formula & symmetry & case & theory & remark & result & lab value \\
\hline
Ta$_2$VO$_6$ & P-31m, no. 162 & neutral hydrogen interstitial, 27-atom cell & TM & doubtful: the cell isn't fully relaxed & net spin moment of the cell 8 μB; largest spin moment on one atom 2.372 μB & - \\
Sb2Se2S & C2/m & - & r2SCAN+D3(BJ) & - & bulk modulus 37 GPa & - \\
Sc$_5$Ge$_3$ & Fmmm, no. 69 & molybdenum substituting for scandium (14-fold site), 1 in 20 & DFT-PBEsol & - & density of states within about 0.4 eV of the Fermi level 0.999 states/eV per atom & - \\
TlSnBr$_3$ & Cmcm, no. 63 & - & DFT-r2SCAN & - & calculated widest gap near the Fermi level 1.988 eV; calculated gap between filled and empty levels 1.988 eV & - \\
copper indium disulfide & Pnma, no. 62 & - & DFT-HSE06 & - & calculated smallest direct gap 1.401 eV & CuInS2 (chalcopyrite, I-42d): band gap 1.53 eV (single crystal, 300 K, spectroscopic ellipsometry) \\
FeCr$_2$Se$_4$ & C2/m, no. 12 & (0 1 0) slab, 7.2 Å film & DFT-HSE06 & doubtful & electron affinity 5.14 eV & - \\
MgLaNi$_4$ & F-43m, no. 216 & neutral vacant magnesium site, 24-atom cell, from the pure elements & AM05 & doubtful: it includes the strain energy of another functional's geometry & defect formation energy 0.88 eV & - \\
LaIrAuGa$_2$ & P4/nmm, no. 129 & (1 0 0) slab, 8.6 Å film & DFT (LDA) & - & density of states within about 0.2 eV of the Fermi level 0.599 states/eV per atom & - \\